Calculated properties

Formula & Symmetry & Case & Functional & V/N [Å3/atom] & observed \\
\hline
W₅Si₂B & I4/mcm & - & r2SCAN meta-GGA & 13.5 & - \\
Sr₂Cr(BO₃)₂ & C2/m & - & r2SCAN+rVV10 & 12.8 & - \\
Na₂LiNi₃O₈ & R3̄m & - & r2SCAN+U & 10.5 & - \\
PdPb₂ & I4/mcm & - & r2SCAN+rVV10 & 23.1 & volume 22.95 Å³/atom (diffraction) \\
LiLuS2 & R-3m & - & r2SCAN meta-GGA & 19.4 & - \\
LaAcTa₂O₈ & I4̄ & - & r2SCAN meta-GGA & 14.7 & - \\
CeMoSi & Pmmn & - & r2SCAN meta-GGA & 20.7 & - \\
LiSiBO₄ & C222₁ & - & r2SCAN meta-GGA & 9.4 & LiSiBO4 (I-4): volume 9.29 Å³/atom (diffraction) \\
HfCdAs₂ & P4̄m2 & - & r2SCAN meta-GGA & 27.9 & - \\
MnAl3O6 & P1 & - & r2SCAN+U & 8.9 & - \\
LaNd₂Ta₃O₁₂ & Cmc2₁ & - & r2SCAN+rVV10 & 13.3 & - \\
LiOsO₂F₂ & I4₁md & - & r2SCANh & 10.4 & - \\
LiYSiO4 & I-4 & - & HSE06 hybrid DFT & 10.9 & - \\
InO(OH) (indium oxyhydroxide) & Pmn2₁ & - & HSE06 hybrid DFT & 10.0 & volume 9.80 Å³/atom (diffraction) \\
Mn₂Co & I4/mmm & - & GGA-PBE & 11.3 & - \\
KCuTe & P4/nmm & - & r2SCAN+rVV10 & 26.5 & KCuTe (P63/mmc): volume 28.57 Å³/atom (diffraction) \\
Ti₃O & Cmmm & - & r2SCAN meta-GGA & 13.3 & Ti3O (P-31c): volume 13.72 Å³/atom (diffraction) \\
MnP₄ (manganese tetraphosphide) & Cc & - & r2SCAN meta-GGA & 14.5 & MnP4 (P-1): volume 14.60 Å³/atom (diffraction) \\
Ti2Cu2In & P4/mbm & no spin & r2SCAN meta-GGA & 15.5 & - \\
HfPH & P6₃/mmc & - & GGA-PBE & 12.7 & - \\
K₂PbCr₂O₈ & R3̄m & - & r2SCAN meta-GGA & 15.0 & - \\
Ni₂MnF₆ & Cmmm & - & GGA-PBE & 12.1 & - \\
AgCuBr₂ & P4̄m2 & - & r2SCAN+rVV10 & 25.5 & - \\
AuTeCl & P3̄ & - & r2SCAN+D4 & 29.5 & - \\